First-principles data

When C6H14N4 (C2/c) is measured, the volume is 8.75 Å³/atom (120 K, diffraction).
Task: estimate the r2SCAN+rVV10 result for C₆H₁₄N₄ in No. 15.
Answer: mean atomic volume 8.1 Å3/atom

Task: estimate the r²SCAN result for CuScSeS in No. 12.
Answer: mean atomic volume 19.6 Å3/atom

Task: estimate the r²SCAN result for Ta₅Ga₂C₃ in No. 166.
Answer: mean atomic volume 13.5 Å3/atom

Q: What does r²SCAN give for Hf2Zn in I4/mmm?
A: The mean atomic volume is 19.4 Å3/atom.

Experiment gives In2Ge2O7 (C2/m) a volume of 12.54 Å³/atom (diffraction).
Q: What does HSE give for thortveitite-type In2Ge2O7 in C2/m?
A: The mean atomic volume is 13.0 Å3/atom.

Q: What does GGA-PBEsol give for Nd2Ti3O8I2 in Pbcn?
A: The mean atomic volume is 16.3 Å3/atom.

Task: estimate the rev-vdW-DF2 result for P₂Cl₄ in No. 14.
Answer: mean atomic volume 26.9 Å3/atom

Q: What does r2SCAN+U give for V₃Si₂O₈ in No. 7?
A: The mean atomic volume is 10.1 Å3/atom.

In the lab, SiO2 (C2/m) shows a volume of 19.52 Å³/atom (340 K, diffraction).
Q: What does r²SCAN give for SiO₂ in No. 12?
A: The mean atomic volume is 19.8 Å3/atom.

Task: estimate the r²SCAN result for CoTi2S4 in C2/m.
Answer: mean atomic volume 16.3 Å3/atom

Task: estimate the r2SCAN+rVV10 result for antiperovskite Sr₃SbN.
Answer: mean atomic volume 27.5 Å3/atom

Task: estimate the revTPSS result for Pd₇Zn in No. 225.
Answer: mean atomic volume 14.3 Å3/atom

In the lab, SrV10O15 (Cmce) shows a volume of 10.29 Å³/atom (diffraction).
Q: What does r2SCAN+U give for SrV₁₀O₁₅ in No. 64?
A: The mean atomic volume is 10.7 Å3/atom.

Q: What does r²SCAN give for Bi2FeO6 in P321?
A: The mean atomic volume is 13.0 Å3/atom.

In experiments on Cs3Sb2Br9 (P-3m1), the volume is 37.80 Å³/atom (diffraction).
Task: estimate the r2SCAN+rVV10 result for Cs₃Sb₂Br₉ in No. 164.
Answer: mean atomic volume 36.6 Å3/atom

Q: What does r²SCAN give for half-Heusler ScPdSb?
A: The mean atomic volume is 21.2 Å3/atom.

Q: What does r2SCAN+rVV10 give for Ag₂SnTeSe₂ in No. 9?
A: The mean atomic volume is 29.1 Å3/atom.

Task: estimate the r²SCAN result for Sc₆Bi₅Te in No. 12.
Answer: mean atomic volume 26.9 Å3/atom

Experiment gives Cu5O2(PO4)2 (P-1) a volume of 11.35 Å³/atom (diffraction).
Q: What does r2SCAN+U give for antipovite (Cu₅O₂(PO₄)₂)?
A: The mean atomic volume is 11.4 Å3/atom.

In the lab, GdH2 (Fm-3m) shows a volume of 12.43 Å³/atom (diffraction).
Task: estimate the r²SCAN result for fluorite-type GdH₂.
Answer: mean atomic volume 12.3 Å3/atom

Q: What does r2SCAN+U give for Na₂MgGeO₄ in No. 13?
A: The mean atomic volume is 10.2 Å3/atom.

Q: What does r²SCAN give for ScCoAl in No. 63?
A: The mean atomic volume is 15.5 Å3/atom.

Q: What does r2SCAN+U+rVV10 give for MnNbOF₅·4H₂O in No. 4?
A: The mean atomic volume is 9.9 Å3/atom.

Measurements on Na3Mn2SbO6 (C2/m) find a volume of 11.72 Å³/atom (298 K, diffraction).
Task: estimate the r2SCAN+U result for Na₃Mn₂SbO₆ in No. 12.
Answer: mean atomic volume 11.7 Å3/atom

Q: What does r2SCAN+rVV10 give for L10 PtCd?
A: The mean atomic volume is 16.8 Å3/atom.

Q: What does r²SCAN give for Sc₄CoNi₂ in No. 139?
A: The mean atomic volume is 17.0 Å3/atom.

Q: What does r2SCAN+rVV10 give for LiPd₂Bi in No. 225?
A: The mean atomic volume is 16.9 Å3/atom.

Q: What does r²SCAN give for YTa3N6 in P21/m?
A: The mean atomic volume is 11.3 Å3/atom.

Task: estimate the r²SCAN result for Mn₁₂Ge₄N₃ in No. 83.
Answer: mean atomic volume 13.2 Å3/atom

Q: What does r²SCAN give for Ti₂CuGa in No. 123?
A: The mean atomic volume is 14.9 Å3/atom.

Q: What does r²SCAN give for Na₅InCl₈ in No. 65?
A: The mean atomic volume is 25.2 Å3/atom.

Q: What does r²SCAN give for Bi₃ScO₆ in No. 148?
A: The mean atomic volume is 15.3 Å3/atom.